Computed values

Crystal & Symmetry & experimental value & Functional & Result \\
\hline
sinoite (Si2N2O) & - & volume 11.81 Å³/atom (diffraction) & r²SCAN & cell volume per atom 12 A^3/atom \\
rhombohedral scandium gallium oxide ScGaO3 & R32 & - & SevenNet-l3i5 (machine-learned potential) & C44 66.65 GPa; Hill-averaged Poisson ratio 0.319; longitudinal acoustic velocity (polycrystalline average) 7.566 km/s; speed of sound (shear waves, polycrystal) 3.897 km/s; θD from the mean sound velocity 583.9 K \\
tetragonal chromium tantalum carbide CrTaC2 & P4/mmm & - & r2SCAN+rVV10 & DOS within ~0.2 eV of EF 0.217 states/eV per atom; mean Fermi speed 5.889 10⁵ m/s; near-EF spin polarization 22.73 %; maximum local spin moment 2.269 μ_B \\
orthorhombic lithium zirconium oxide Li4ZrO4 & Cmcm & - & MACE-MPA-0 (machine-learned potential) & cell volume per atom 11 A^3/atom \\